{"formula": "intermetallic V₂Os", "sg": "P3̄m1", "case": "on the lattice of Nb2Os", "xc": "DFT-LDA", "density of states within about 0.2 eV of the Fermi energy [states/eV per atom]": 0.745}
{"formula": "intermetallic ScPdIn₅", "sg": "P4/mmm", "xc": "BEEF-vdW", "density of states within about 0.2 eV of the Fermi energy [states/eV per atom]": 0.421}
{"formula": "HfNi₂As₂ (hafnium nickel arsenide)", "sg": "P3̄m1", "xc": "vdW-DF-cx", "density of states within about 0.2 eV of the Fermi energy [states/eV per atom]": 0.594}
{"formula": "La₂NiSi (lanthanum nickel silicide)", "sg": "R3m", "case": "on the lattice of La2NiGa", "xc": "LDA (VWN)", "density of states within about 0.2 eV of the Fermi energy [states/eV per atom]": 0.850, "mean magnitude of the group velocity on the Fermi surface [10⁵ m/s]": 2.339}
{"formula": "ordered Hf₀.₅Zr₀.₅STe", "sg": "P3̄m1", "case": "+1.5% biaxial strain in the (0001) plane, other dimensions held", "xc": "DFT-LDA", "density of states within about 0.2 eV of the Fermi energy [states/eV per atom]": 0.316, "direction-averaged in-plane stress σip (positive for tension) [GPa]": 1.640}
{"formula": "intermetallic RuNi₂Cu", "sg": "P6̄m2", "xc": "OFR2", "density of states within about 0.2 eV of the Fermi energy [states/eV per atom]": 1.077, "mean magnitude of the group velocity on the Fermi surface [10⁵ m/s]": 3.203}
{"formula": "HfGaSe (hafnium gallium selenide)", "sg": "P4/nmm", "xc": "HSE", "density of states within about 0.2 eV of the Fermi energy [states/eV per atom]": 0.301, "elastic tensor component C11 [GPa]": 143.5, "elastic tensor component C12 [GPa]": 155.1, "elastic tensor component C13 [GPa]": 57.16, "elastic tensor component C33 [GPa]": 223.0, "elastic tensor component C44 [GPa]": 77.77}
{"formula": "TaCu3", "sg": "P4/mmm", "xc": "HSE", "density of states within about 0.2 eV of the Fermi energy [states/eV per atom]": 0.482, "mean magnitude of the group velocity on the Fermi surface [10⁵ m/s]": 5.962}
{"formula": "Ba₃ZnO (barium zinc oxide)", "sg": "Pm3̄m", "case": "on the lattice of Ca3ZnO", "xc": "GGA-PBEsol", "density of states within about 0.2 eV of the Fermi energy [states/eV per atom]": 0.930}
{"formula": "intermetallic TiCr₅", "sg": "C2/m", "xc": "r2SCAN+rVV10", "density of states within about 0.2 eV of the Fermi energy [states/eV per atom]": 0.620}
{"formula": "intermetallic Nb₆InSn", "sg": "Pm3̄", "case": "-1% uniaxial strain along [001]", "xc": "r²SCAN", "density of states within about 0.2 eV of the Fermi energy [states/eV per atom]": 1.406, "elastic strain energy [meV/atom]": 0.404, "uniaxial normal stress (compression negative) [GPa]": -1.169}
{"formula": "intermetallic ScNi₄In", "sg": "Cmmm", "xc": "optB86b-vdW", "density of states within about 0.2 eV of the Fermi energy [states/eV per atom]": 0.775}
{"formula": "A15 V3Ga", "sg": "Pm-3n", "xc": "vdW-DF3-opt1", "density of states within about 0.2 eV of the Fermi energy [states/eV per atom]": 1.816}
{"formula": "CuPd2", "sg": "I4/mmm", "case": "on the lattice of PtPd2", "xc": "GGA-PBEsol", "density of states within about 0.2 eV of the Fermi energy [states/eV per atom]": 1.271, "mean magnitude of the group velocity on the Fermi surface [10⁵ m/s]": 2.982}
{"formula": "SnWO5", "sg": "Amm2", "case": "on the lattice of IrWO5", "xc": "r²SCAN", "density of states within about 0.2 eV of the Fermi energy [states/eV per atom]": 0.083}
{"formula": "intermetallic AgCdBi", "sg": "C2/m", "xc": "AM05", "density of states within about 0.2 eV of the Fermi energy [states/eV per atom]": 0.234}
{"formula": "intermetallic NaZnBi", "sg": "P6₃mc", "xc": "r²SCAN", "density of states within about 0.2 eV of the Fermi energy [states/eV per atom]": 0.025}
{"formula": "W2IrNi", "sg": "P4/mmm", "xc": "HSE", "density of states within about 0.2 eV of the Fermi energy [states/eV per atom]": 0.403, "mean magnitude of the group velocity on the Fermi surface [10⁵ m/s]": 5.892, "polycrystalline shear modulus in the Voigt-Reuss-Hill approximation [GPa]": 156.6, "Young's modulus E in the Hill approximation [GPa]": 405.3, "elastic tensor component C11 [GPa]": 443.1, "elastic tensor component C12 [GPa]": 310.3}
{"formula": "Ti2N", "sg": "P63/mmc", "xc": "HSE", "density of states within about 0.2 eV of the Fermi energy [states/eV per atom]": 0.683}
{"formula": "intermetallic V₂Ni", "sg": "Fmmm", "case": "-1% biaxial strain in the (010) plane", "xc": "r2SCAN-L", "density of states within about 0.2 eV of the Fermi energy [states/eV per atom]": 1.041, "mean magnitude of the group velocity on the Fermi surface [10⁵ m/s]": 3.198, "elastic strain energy [meV/atom]": 2.250, "direction-averaged in-plane stress σip (positive for tension) [GPa]": -2.987}
{"formula": "Ba2AgAu4Bi3", "sg": "P-4m2", "xc": "HSE", "density of states within about 0.2 eV of the Fermi energy [states/eV per atom]": 0.247}
{"formula": "intermetallic MgNb₂Ni₃", "sg": "P4/mmm", "case": "+1.6% biaxial strain in the (001) plane", "xc": "HSE", "density of states within about 0.2 eV of the Fermi energy [states/eV per atom]": 0.537, "elastic strain energy [meV/atom]": 5.711, "direction-averaged in-plane stress σip (positive for tension) [GPa]": 4.064}
{"formula": "intermetallic HfZrCuZn", "sg": "P4mm", "xc": "optB88-vdW", "density of states within about 0.2 eV of the Fermi energy [states/eV per atom]": 0.947, "mean magnitude of the group velocity on the Fermi surface [10⁵ m/s]": 2.400}
{"formula": "intermetallic VMo₂", "sg": "I4/mmm", "xc": "DFT-LDA", "density of states within about 0.2 eV of the Fermi energy [states/eV per atom]": 0.531, "mean magnitude of the group velocity on the Fermi surface [10⁵ m/s]": 7.021}
{"formula": "Co₂NiSiGe", "sg": "P6̄m2", "case": "at 3 GPa", "xc": "r²SCAN", "density of states within about 0.2 eV of the Fermi energy [states/eV per atom]": 0.848, "intraband plasma frequency ωp (isotropic average) [eV]": 4.184, "intraband plasma frequency ωp (E ∥ ab) [eV]": 4.561, "ωp ∥ c [eV]": 3.302, "direction-averaged ρλ [10⁻¹⁶ Ω m²]": 10.85, "resistivity–mean free path product in the basal plane [10⁻¹⁶ Ω m²]": 9.534}
{"formula": "intermetallic HfIrCu₄", "sg": "F4̄3m", "xc": "SOGGA11", "density of states within about 0.2 eV of the Fermi energy [states/eV per atom]": 0.790}
{"formula": "ordered BaZnSi₀.₅Ge₀.₅", "sg": "P6̄m2", "case": "on the lattice of Ba2Zn2SiSn", "xc": "mBEEF", "density of states within about 0.2 eV of the Fermi energy [states/eV per atom]": 0.194}
{"formula": "intermetallic CaCoCu₂", "sg": "R3m", "xc": "HSE", "density of states within about 0.2 eV of the Fermi energy [states/eV per atom]": 0.360, "spin polarization P close to the Fermi level [%]": -8.74, "largest atomic spin magnetic moment [Bohr magnetons]": 1.975}
{"formula": "L12 Pt₃Fe", "sg": "Pm3̄m", "case": "-1.5% uniaxial strain along [110]", "experiment": "unstrained Pt3Fe (Cu3Au type, Pm-3m): ordered moment 3.3 μB (for Fe, 0 K, saturation moment)", "xc": "r²SCAN", "remark": "not the ground state", "density of states within about 0.2 eV of the Fermi energy [states/eV per atom]": 0.719, "mean magnitude of the group velocity on the Fermi surface [10⁵ m/s]": 4.281, "spin polarization P close to the Fermi level [%]": -24.76, "largest atomic spin magnetic moment [Bohr magnetons]": 3.568, "elastic strain energy [meV/atom]": 2.672, "uniaxial normal stress (compression negative) [GPa]": -4.183}
{"formula": "intermetallic FeRu₃", "sg": "C2/m", "xc": "r²SCAN", "remark": "not the ground state", "density of states within about 0.2 eV of the Fermi energy [states/eV per atom]": 1.015, "mean magnitude of the group velocity on the Fermi surface [10⁵ m/s]": 3.968, "spin polarization P close to the Fermi level [%]": 9.01, "largest atomic spin magnetic moment [Bohr magnetons]": 2.961}
{"formula": "SbTe5", "sg": "P2/m", "case": "+2% biaxial strain in the (001) plane", "xc": "revTPSS", "density of states within about 0.2 eV of the Fermi energy [states/eV per atom]": 0.473}
{"formula": "AlMn₂B₂ MAB phase", "case": "+2% uniaxial strain along [100], other dimensions held", "experiment": "unstrained AlMn2B2 (Cmmm): ordered moment 0.71 μB (for Mn, at 1.6 K, by neutron diffraction)", "xc": "GGA-PBEsol", "density of states within about 0.2 eV of the Fermi energy [states/eV per atom]": 0.548, "spin polarization P close to the Fermi level [%]": 23.16, "largest atomic spin magnetic moment [Bohr magnetons]": 0.386, "elastic strain energy [meV/atom]": 5.052, "uniaxial normal stress (compression negative) [GPa]": 8.981}